Simulation summary

Crystal	Space group	Case	Method	Mean atomic volume [A^3/atom]	observed
orthorhombic O5 Ta2	#55	under biaxial strain of +2.4% in the (010) plane	LDA	17.5	unstrained O5 Ta2 (Pmmm): volume = 12.73 Å³/atom (diffraction)
CdZrCSe	P3m1	+1% uniaxial strain along [0001]	r2SCAN	23.0	-